Calculated properties

KH2PO3Te in Cm, +1.2% uniaxial strain parallel to [010] by r²SCAN => volume 17 Å3/atom
marcasite-type ruthenium diantimonide by GGA-PBE => volume 22 Å3/atom; vs expt.: volume 21.05 Å³/atom (diffraction)
Nb2Mo2O11 in R-3m by PBE+D3(BJ) => volume 16 Å3/atom
HfSnO4 in Cmmm, biaxially strained by +3% in the (001) plane by r²SCAN => calculated E_g (direct) 2.768 eV
TbIrSi2 in Immm, -1% uniaxial strain along [100] by GGA-PBE => max. atomic spin moment m_s 5.957 μB, E(ε) − E(0) 0.880 meV per atom, uniaxial stress (+ tensile, − compressive) -1.575 GPa
Si5Ge7 in Cm by HSE06@PBE => calculated E_g (direct) 0.774 eV
In2Ga3Sb5 in C2 by PBE+D3 => heat of formation -0.2 eV/atom
In2Sb2Se3Te3 in Imm2, -2% uniaxial strain parallel to [001] by GGA-PBEsol => volume 27 Å3/atom
NaMgF3 in Pm-3m by r²SCAN => Voigt–Reuss–Hill shear modulus 48.33 GPa, Young's modulus (Voigt–Reuss–Hill average) 120.5 GPa, total-energy difference E − E_Pnma 50.52 meV per atom, Hill-averaged Poisson ratio 0.246, aggregate compressional wave velocity V_P 6.981 km s⁻¹; vs expt.: NaMgF3 (orthorhombic perovskite): shear modulus 46.7 GPa (298 K, isotropic average)
Sr2HfZrO6 in Pmm2 by r²SCAN => ρ 6.381 g/cc, mean nearest-neighbor separation 2.205 angstrom, lattice parameter a 4.126 angstrom, b 8.255 angstrom, cell length c 4.133 angstrom, average Zr-site bond length (6 nearest neighbors) 2.071 angstrom
InGaSe2 in R3m by SevenNet-0+D3(BJ) (machine-learned potential) => bulk modulus B 31 GPa
Al4PAs3 in Cm, biaxially strained by -2.25% in the (001) plane by GW (G0W0 from PBE) => calculated bandgap 2.2 eV
Ca2N in R-3m by LDA (VWN) => density of states within about 0.2 eV of the Fermi energy 0.320 states/eV per atom, mean magnitude of the group velocity on the Fermi surface 4.339 10⁵ m/s
WMoTe4, atomically thin sheet, +2.4% in-plane biaxial strain by GGA-PBEsol => ionisation energy 5.0 eV
Si3C2 in Imm2 by r²SCAN+rVV10 (remark: doubtful: it includes the strain energy of another functional's geometry) => heat of formation 0.5 eV/atom
Pb3TiZr2O9 in Cmmm, under 6 GPa by r²SCAN+rVV10 => volume 13 Å3/atom